First-principles data

Crystal  Symmetry  Case  measured  Method  Calculated bandgap energy [eV]
CsScSeTe  R3m  -  -  DFT-PBEsol  0.84
CsPbBr3  R-3c  -  -  ωB97X  6.66
BeTe  F-43m  -  band gap = 2.7 eV (zincblende)  HLE17  3.20
Ti4AuIn3  P4/mmm  on the lattice of Zr4AuIn3  -  DFT (LDA)  0.00
Y2ScCu3O6  C2/m  -  -  DFT-HSE06  3.77
MgMoRh2  P4/mmm  -  -  HSE12s  0.00
InCu2Sn4  R-3m  -2% biaxial strain in the (11-20) plane  -  optB86b-vdW  0.00
SrMoF6  I4/m  -2% uniaxial strain along [110]  -  DFT-HSE06  2.25
Nb2TiSiC4  P3m1  +0.8% uniaxial strain along [11-20]  -  DFT-HSE06  0.00
AlB2-type CaSi2  -  at 5 GPa  CaSi2 (Cc type, tetragonal) at ambient pressure: band gap = 0 eV (a metal, no gap)  HISS  0.00
AgGaSe2  P4_2/m  -  AgGaSe2 (chalcopyrite, I-42d): band gap = 1.74 eV (direct)  PBEsol+D3  1.66
TaZrMoS6  P3m1  -  -  HSE06+D3(BJ)  0.00
NaLiSrBr4  Cm  at 4 GPa  -  DFT-r2SCAN  4.79
Mg3Au4Al  P4/mmm  -  -  DFT-r2SCAN  0.00
Cs2PdF6  Fm-3m  -  -  optB88-vdW  2.36
TiSTe  P-6m2  at 3 GPa  -  DFT-r2SCAN  0.00